Simulation summary

trigonal Mo2AlKO8 (P-3m1, #164) (pressurized to 6 GPa) was studied in HSE06@PBE, where its calculated smallest direct gap equals 5.747 eV.

rhombohedral ZnPb3Se4 (R-3m, #166) was studied in MACE-MPA-0 (machine-learned potential), where its volume equals 27 Å³ per atom.

trigonal Sn4ZrS8Se2 (P3m1, #156) (+1.5% isotropic strain within the (0001) plane) was studied in DFT (PBE), where its calculated smallest direct gap equals 1.114 eV.

FeB-type NiY was studied in r2SCAN+rVV10 (remark: doubtful: it includes the strain energy of another functional's geometry), where its formation energy equals -0.4 eV per atom.

Within HSE06@PBE, zinc-blende SiGe (F-43m) (at 2 GPa) is found to have a calculated smallest direct gap of 2.709 eV.

monoclinic ordered AlP0.375As0.625 (Cm, #8) (Cm-ordered, unlike-pair fraction 54%) was studied in DFT (PBE), where its calculated band gap equals 1.4 eV.

V2W2CN3 (Pmm2) (-1% biaxial strain in the (001) plane) was studied in DFT (PBEsol), where its density of states within about 0.2 eV of the Fermi level equals 0.287 states/eV per atom, its energy relative to the unstrained cell equals 5.391 meV/atom and its mean in-plane stress, positive in tension equals -8.808 GPa.

tetragonal Al6CuPt2 (I4/mmm, #139) (+0.75% isotropic strain within the (001) plane) was studied in DFT (PBE), where its lowest optical phonon at the zone centre (negative if imaginary) equals 83.43 cm⁻¹.

hexagonal CrTiP (P-62m, #189) (pressurized to 5 GPa) was studied in DFT (PBEsol), where its density of states within about 0.2 eV of the Fermi level equals 0.500 states/eV per atom.

In the lab, unstrained MnSi (P213) shows a saturation moment per atom of 0.2 μB (magnetization measurement). cubic MnSi (P2_13, #198) (in the unit cell of RhSi) was studied in LDA (VWN), where its net magnetic moment equals 0.6 μB per atom.

Experimentally, Ti3O5 (beta, monoclinic, C2/m) has a = 9.753, b = 3.8, c = 9.444 Å (X-ray powder diffraction, on the paper's own axes). Experimentally, unstrained Ti3O5 (C2/m) has a density of 4.24 g/cm³ (298 K). monoclinic Ti3O5 (C2/m, #12) (-1% isotropic strain within the (100) plane) was studied in r2SCAN meta-GGA, where its lattice constant a equals 9.859 Å, its lattice constant b equals 3.792 Å, its lattice constant c equals 9.232 Å, its density equals 4.303 g/cm³, its mean distance to the nearest neighbour equals 1.930 Å and its shortest distance from O to its first shell of neighbours equals 1.866 Å.

tetragonal NbScC2 (P4/mmm, #123) was studied in DFT (PBE), where its volume equals 12 Å³ per atom.

Within r2SCAN meta-GGA, monoclinic ordered In0.5Ga0.5N (Cm, #8) is found to have a hole mass (harmonic mean over directions) of 0.265 m_e.

trigonal AlCoAg2 (P3m1, #156) (pressurized to 2.5 GPa) was studied in DFT-LDA, where its net magnetic moment equals 0.3 μB per atom.

SnSi3O8 (C2) was studied in rigid-ion Morse (force field), where its volume equals 15 Å³ per atom.

Sr2Ta2O7 (Fd-3m) was studied in DFT (PBE), where its mean electron effective mass equals 0.75 electron masses.